1. Mn4Ir7Ge6 in Im-3m: r2SCAN computed E_gap 0.00 eV
2. BiMo2O7 in P2/c, monoclinic: r2SCAN computed E_gap 0.15 eV
3. ScHf3C4 in I4/m: r2SCAN computed E_gap 0.00 eV
4. MgHgZn2Se4 in I-42m, tetragonal: r2SCAN+rVV10 computed E_gap 1.45 eV
5. NdSb5O12 in R-3m, rhombohedral: r2SCAN (remark: 4f levels left out) computed E_gap 3.90 eV
6. Bi15CuTi15MoO56 in C2, monoclinic: HSE06 computed E_gap 1.80 eV
7. Nd2NI3 in C2/m, monoclinic: vdW-DF-cx (remark: 4f levels left out) computed E_gap 1.22 eV
8. Ca10V6O25 in P-6: r2SCAN+U computed E_gap 2.71 eV
9. Sn3GeS8 in P2/m, monoclinic: HSE06 computed E_gap 2.06 eV
10. NaSr2CoN3 in P21/m, monoclinic: HSE06 computed E_gap 1.09 eV
11. LaY3ON3 in R3m, rhombohedral: r2SCAN+rVV10 computed E_gap 0.00 eV
12. Hf3SnS8 in P-3m1, trigonal: r2SCAN+rVV10 computed E_gap 0.11 eV
13. Sr13LuCu27PdO28 in P1, triclinic: B3LYP computed E_gap 2.71 eV
14. TiSn4Ge3O12 in I-42d, tetragonal: DD-RSH-CAM with spin-orbit coupling computed E_gap 4.21 eV
15. InGaTe2 in R3m: r2SCAN computed E_gap 0.77 eV
16. AgAu3Sc4O8 in P63/mmc, hexagonal: HSE06 computed E_gap 3.09 eV
17. gallium antimonide: HSE06 computed E_gap 0.77 eV; vs expt.: band gap = 0.68 eV (sphalerite, 298 K)
18. AgTaTeO6 in P312, trigonal: HSE06 computed E_gap 2.04 eV
19. InGa3N4 in Cm, monoclinic: HSE06 computed E_gap 2.21 eV; vs expt.: InGa3N4 (alloy, P63mc): band gap = 2.55 eV (film, 105 nm, 295 K, optical transmission)
20. Sr2IrO5 in R3, rhombohedral: HSE06 computed E_gap 2.05 eV
21. Ba2(O2)2·H2O in Fmm2, orthorhombic: HSE06 computed E_gap 4.29 eV
22. Ni2Cr3O12 in P21/c, monoclinic: HSE06 computed E_gap 2.02 eV
23. KAgMgSnO4 in P21/c, monoclinic: HSE06 computed E_gap 2.87 eV
24. BaLa12Sn2TcO24 in R-3, rhombohedral: HSE06 computed E_gap 1.41 eV